DFT results

When CsAuCdTe$_{2}$ (No. 67) is calculated with r2SCAN+rVV10, the formation enthalpy is -0.69 eV atom⁻¹.
When InGa$_{2}$Al$_{2}$Sb$_{5}$ (No. 44) is calculated with DFT (LDA), the formation enthalpy is -0.13 eV atom⁻¹.
We ran r2SCAN+rVV10 on ScTiMn4 (F-43m) (remark: doubtful) and found that its formation enthalpy is -0.06 eV atom⁻¹.
We ran hybrid DFT (HSE06) on HfTi$_{2}$O (No. 65) (remark: doubtful: it includes the strain energy of another functional's geometry) and found that its formation enthalpy is -1.52 eV atom⁻¹.
We ran N12 on InGa$_{5}$As$_{3}$Sb$_{3}$ (No. 156) and found that its formation enthalpy is -0.18 eV atom⁻¹.
We ran DFT (PBEsol) on GaAl3PAs3 (P3m1) and found that its formation enthalpy is -0.43 eV atom⁻¹.
When Fe2Al (I4/mcm) is calculated with r2SCAN+rVV10, the formation enthalpy is 0.12 eV atom⁻¹.
We ran DFT (PBEsol) on Ba$_{3}$Be$_{3}$As$_{2}$PH$_{3}$ (No. 146) and found that its formation enthalpy is -0.73 eV atom⁻¹.
We ran DFT (r2SCAN) on Cd2SiSeS3 (P1) and found that its formation enthalpy is -0.76 eV atom⁻¹.
When MgLaCuGa (No. 216) is calculated with PET-MAD-S 1.6 (machine-learned potential), the formation enthalpy is -0.35 eV atom⁻¹.
In experiments on PtSb2 (Pa-3), the formation enthalpy is -159.6 kJ/mol (powder, high-temperature direct synthesis calorimetry). We ran PET-OMAD-S (machine-learned potential) on PtSb$_{2}$ (No. 58) and found that its formation enthalpy is -0.46 eV atom⁻¹.
When CsTlIn$_{2}$I$_{4}$ (No. 10) is calculated with MS2 (remark: doubtful: it includes the strain energy of another functional's geometry), the formation enthalpy is -0.79 eV atom⁻¹.
When Zr$_{2}$V$_{3}$Mn (No. 166) is calculated with PET-OMat-S (machine-learned potential), the formation enthalpy is -0.12 eV atom⁻¹.
When InB$_{3}$Sb$_{4}$ (No. 115) is calculated with MACE-MPA-0 (machine-learned potential) (remark: doubtful: it relaxed to a cell whose proportions differ from the given one's by over 8%), the formation enthalpy is 0.31 eV atom⁻¹.
When Rb$_{2}$AuCl (No. 123) is calculated with PET-OMat-S (machine-learned potential), the formation enthalpy is -1.15 eV atom⁻¹.
We ran hybrid DFT (HSE06) on TaAgCu4 (F-43m) and found that its formation enthalpy is 0.17 eV atom⁻¹.